First-principles data

trigonal ScGaSb2 [P3m1] / PET-OMAD-S+D3(BJ) (machine-learned potential) / enthalpy of formation -0.1 eV per atom
Mg3Zn5Te8 [Pm] / r²SCAN / V/N 30 Å^3/atom
orthorhombic ordered Mg0.25Zn0.75O [Amm2] / HSE06@PBE / calculated E_g^dir 2.973 eV [measured: Mg0.25Zn0.75O (alloy, P63mc): band gap = 3.83 eV (film, optical absorption)]
Ni4TiGeO8 [F-43m] / PBE+U / a 8.365 Å
trigonal In6P5As [P3m1] / MACE-MPA-0 (machine-learned potential) / enthalpy of formation -0.2 eV per atom
ordered W0.5Mo0.5S2, 2D form, -0.75% uniaxial strain along a shortest lattice vector / HSE / valence band maximum below the vacuum level 6.2 eV
tetragonal ordered Sn0.25Ge0.75 [P-4m2], +2% biaxial strain in the (110) plane / GGA-PBEsol / V/N 26 Å^3/atom
trigonal ordered ZnS0.5Se0.5 [P3m1], +1% biaxial strain in the (0001) plane / Stillinger-Weber (force field) / energy difference ΔE with respect to the unstrained lattice 1.757 meV/atom / mean in-plane normal stress in the tension-positive convention 1.308 GPa
trigonal ordered CdSe0.25Te0.75 [P3m1], +2% biaxial strain in the (0001) plane / GGA-PBE / V/N 35 Å^3/atom
trigonal GaAlBN3 [P3m1], at 5 GPa / GGA-PBEsol (remark: without LO-TO splitting) / highest-frequency Γ mode without LO–TO splitting 1097 cm-1
trigonal Mg2CdZnO4 [P3m1], P3m1 order with 40% unlike pairs / SevenNet-0 (machine-learned potential) / V/N 13 Å^3/atom
rhombohedral YScIn2N4 [R-3m] / MACE-MPA-0 (machine-learned potential) / Hill-averaged shear modulus G_H 75.56 GPa / Young's modulus (Voigt–Reuss–Hill average) 191.2 GPa / C11 284.7 GPa / C12 94.81 GPa / C13 67.81 GPa / C33 209.5 GPa
ScAsSe2Te, 2D form, on the lattice of ScSbSe2Te / HSE (remark: doubtful) / electron affinity χ 4.7 eV
tetragonal La3Sc3Tl2C2 [P-4m2], -1.5% biaxial strain in the (001) plane / GGA-PBEsol / a 4.731 Å / length of lattice vector c 9.902 Å / volumetric mass density 7.375 g/cm³ / average nearest-neighbor distance 2.541 Å / minimum first-shell distance around Tl 3.216 Å / d_max from Tl to its first coordination shell 3.644 Å
tetragonal ordered W0.5Mo0.5O3 [P4mm] / r²SCAN / V/N 14 Å^3/atom
orthorhombic GeSnO3 [Amm2] / GGA-PBE / V/N 14 Å^3/atom
cubic BaTiO3 [Pm-3m], +5.4% shear strain between [001] and [110] / WC / energy difference ΔE with respect to the unstrained lattice 14.62 meV/atom / shear stress 6.875 GPa
tetragonal ordered ZnS0.8Te0.2 [I-4m2] / Stillinger-Weber (force field) / V/N 22 Å^3/atom
orthorhombic ZnPtO3 [Cmcm], at 6 GPa / r²SCAN / V/N 10 Å^3/atom
trigonal ordered Cd0.5Zn0.5O [P3m1], -1.5% biaxial strain in the (0001) plane / GGA-PBEsol / ε_⊥ (normal to the (0001) plane) 1.432 %
cubic LiNiGa2 [Fm-3m] / GGA-PBE / V/N 13 Å^3/atom
NiZn2V6O18 [P-1] / PBE+U / a 4.910 Å / cell length b 7.301 Å / length of lattice vector c 9.032 Å
TiHfGe2Si2 [C2] / GGA-PBEsol / V/N 16 Å^3/atom
Al3Ta3N8 [P-6], at 5 GPa / LDA / calculated E_g^dir 1.686 eV
orthorhombic InNa3Se2 [Pmmm] / r²SCAN (remark: doubtful: it includes the strain energy of another functional's geometry) / enthalpy of formation -0.7 eV per atom
orthorhombic InGa2As3 [Imm2], on the lattice of InGa2P3 / GGA-PBE / calculated E_g^dir 0.595 eV
fluorite-type SrCl2 [Fm-3m] / r²SCAN / volumetric mass density 3.077 g/cm³ / average nearest-neighbor distance 3.029 Å / a 6.995 Å / shortest Sr–X distance (X any atom) 3.029 Å [measured: density = 3.094 g/cm³, a = 6.98 Å (C1 (fluorite or antifluorite type))]
ordered Hf0.8Ti0.2Se2, 2D form, +1% biaxial strain in its plane / PET-OMAD-S (machine-learned potential) / energy difference ΔE with respect to the unstrained lattice 1.647 meV/atom / average in-plane stress (tensile positive) 0.673 N/m
InCl, 2D form, on the lattice of InBr / HSE06@PBE / electron affinity χ 2.4 eV
Ga3PAsSb [P3m1] / GGA-PBE / enthalpy of formation -0.3 eV per atom
trigonal GaBP2 [P3m1], -2% uniaxial strain along [0001] / GGA-PBE / calculated energy gap 0.5 eV
orthorhombic Fe2Pt3Ni3 [Pmmm] / LDA / V/N 12 Å^3/atom